| formula | symmetry | experiment | functional | lattice constant a [Å] |
|---|---|---|---|---|
| cubic Mo$_3$Pd$_2$N | P4$_1$32, cubic | a = 6.817 Å (synchrotron powder X-ray diffraction) | r²SCAN | 6.824 |